Computed values

Calculations on MoP (space group P-6m2) with DFT-LDA (remark: without LO-TO splitting) yield a top optical phonon of 416 cm-1. Experimentally, it has a highest zone-centre phonon of 409 cm⁻¹ (single crystal, Raman at room temperature).